## LaYIn₂O₆ (Pmn2₁)
DFT-HSE06 results
formation energy: -2.61 eV/atom

## FePt (P4/nmm)
DFT (LDA) results
formation energy: -0.05 eV/atom
measured: FePt (P4/mmm): formation enthalpy = -45.9 kJ/mol (give or take 0.02)

## TaFeCoSi (F-43m)
DFT-HSE06 results
formation energy: -0.31 eV/atom

## WFe₃ (Pm-3m)
DFT-r2SCAN results
formation energy: 0.34 eV/atom

## Hf₂NbIrO₈ (Cmm2)
DFT-r2SCAN results
formation energy: -2.91 eV/atom

## CaZnLaAg (P4mm)
BEEF-vdW results
formation energy: -0.31 eV/atom

## Cs₄BiAsSb₄ (Fmm2)
DFT-PBEsol results
formation energy: -0.35 eV/atom

## Ba₂La₂O₂SeS₂ (C2/m)
DFT-HSE06 results
formation energy: -2.69 eV/atom

## LaInSe₃ (P2₁/m)
DFT-HSE06 results
remark: doubtful: it includes the strain energy of another functional's geometry
formation energy: -1.40 eV/atom

## HfTi2Zn (P4/mmm)
DFT-HSE06 results
formation energy: -0.05 eV/atom

## Ag₂SO₂ (Fdd2)
DFT-r2SCAN results
formation energy: 0.10 eV/atom

## Zr2TiCo6Sn3 (Immm)
vdW-DF-cx results
remark: doubtful: it includes the strain energy of another functional's geometry
formation energy: -0.43 eV/atom

## Fe8B3C (P422)
DFT (LDA) results
remark: doubtful: it includes the strain energy of another functional's geometry
formation energy: -0.20 eV/atom

## NbV₃Se₁₀ (P1)
DFT (LDA) results
remark: doubtful: it includes the strain energy of another functional's geometry
formation energy: -0.49 eV/atom

## ScInTeS₅ (P1)
DFT-PBEsol results
formation energy: -0.66 eV/atom

## CsBe4As3 (P4/mmm)
MS0 results
formation energy: -0.30 eV/atom

## MgLaPd₂ (R-3m)
MS-B86bl results
formation energy: -0.74 eV/atom

## In₅Al₃P₄Sb₄ (R3m)
DFT-PBEsol results
formation energy: -0.15 eV/atom

## ReAlGe (P4/nmm)
WC results
remark: doubtful: it includes the strain energy of another functional's geometry
formation energy: -0.24 eV/atom

## LaScTa2O8 (C2)
MACE-MPA-0 (machine-learned potential) results
formation energy: -3.32 eV/atom

## Na4AgCl5 (R-3m)
DFT-HSE06 results
formation energy: -1.67 eV/atom

## AgAl₇ (P2/m)
MACE-MPA-0 (machine-learned potential) results
formation energy: 0.00 eV/atom

## WSe2 (P63mc)
r²SCAN+D3(BJ) results
formation energy: -0.61 eV/atom
measured: WSe2 (P63/mmc): formation enthalpy = -185.3 kJ/mol (298 K)

## CaFeMnGe₂ (I-4m2)
DFT (LDA) results
formation energy: -0.39 eV/atom